DFT results

## lithium magnesium zinc hydride Li2MgZnH6 (#146), at 12 GPa
DFT (PBEsol) results
theoretical smallest direct gap: 3.260 eV

## B6P (R-3m), at 15 GPa
PET-MAD-S 1.6 (machine-learned potential) results
volume: 8 Å³ per atom

## calcium indium chloride CaInCl3 (#63), on the lattice of CaInBr3
r2SCAN meta-GGA results
mean distance to the nearest neighbour: 2.836 Å
mean distance from the Cl site to its first shell of neighbours: 2.852 Å

## MnF2Cl2 (#13), at 4.5 GPa
HSE06 hybrid DFT results
theoretical band gap: 1.8 eV

## silver gold selenide Ag3AuSe2 (#155)
optB86b-vdW results
remark: doubtful: it includes the strain energy of another functional's geometry
formation energy: 0.0 eV per atom
experiment: Ag3AuSe2 (I4132): formation enthalpy = -77 kJ/mol (at 298 K, by galvanic cell measurements)

## layered hexagonal MgMoN2
r2SCAN meta-GGA results
shear modulus (Hill average): 203.7 GPa
Young's modulus (Hill average): 487.0 GPa
elastic constant C11: 575.5 GPa
elastic constant C12: 167.7 GPa
elastic constant C13: 89.71 GPa

## zirconium titanium vanadium silicide ZrTiVSi6 (#8)
DFT (PBEsol) results
elastic Debye temperature: 623.6 K

## B5N2P2As (#44)
mBJ results
hole mass (harmonic mean over directions): 0.353 m_e

## Ga3AlP3Sb (R3m)
PET-OMat-S (machine-learned potential) results
elastic constant C44: 34.99 GPa
Poisson's ratio (Hill average): 0.251
Vickers hardness (empirical estimate): 5.885 GPa
longitudinal speed of sound in a polycrystal: 5.356 km/s
transverse speed of sound in a polycrystal: 3.089 km/s
elastic Debye temperature: 359.5 K

## TiRuAuPt (Pmmm)
BEEF-vdW results
theoretical band gap: 0.0 eV

## Mg2PH (#166)
r2SCAN meta-GGA results
density of states within about 0.2 eV of the Fermi level: 0.052 states/eV per atom

## ZrHf2S2Se4 (#156)
HSE06+D3(BJ) results
remark: without LO-TO splitting
highest zone-center phonon frequency: 341 cm⁻¹

## magnesium yttrium oxide MgY3O (#221)
HSE06 hybrid DFT results
remark: without LO-TO splitting
highest zone-center phonon frequency: 352 cm⁻¹

## magnesium dibromide (MgBr2) (#166)
HSE06+D3 results
volume: 27 Å³ per atom

## niobium bismuth oxide NbBiO5 (#85)
PET-OMat-S (machine-learned potential) results
remark: without LO-TO splitting
highest zone-center phonon frequency: 743 cm⁻¹

## Hf-Zr-Rh compound Hf2Zr3Rh (#166)
sX-LDA results
theoretical band gap: 0.0 eV

## Ta-Mo compound TaMo3 (#71), +1.5% shear strain between [010] and [001]
r2SCAN meta-GGA results
lowest optical phonon at the zone centre (negative if imaginary): 164.5 cm⁻¹

## Hf-Au-Zn compound HfAuZn2 (#216)
RPA@r2SCAN results
formation energy: -0.3 eV per atom

## Nb2VB4 (Immm)
DFT (PBEsol) results
lowest optical phonon at the zone centre (negative if imaginary): 204.8 cm⁻¹

## titanium niobium nitride Ti5NbN6 (#164)
r2SCAN+SOC results
volume: 10 Å³ per atom

## Cu-Ag-Sn compound CuAgSn (#166)
PBEsol+D3(BJ) results
remark: doubtful: it includes the strain energy of another functional's geometry
formation energy: 0.1 eV per atom

## Ta2NbIr (P4/mmm)
r2SCAN meta-GGA results
formation energy: -0.4 eV per atom

## Ti3Se4Te2 (#156)
rVV10 results
volume: 24 Å³ per atom

## TiMn2Ga (Fm-3m), -2.4% biaxial strain in the (001) plane
DFT-LDA results
remark: doubtful
net magnetic moment: 0.7 μB per atom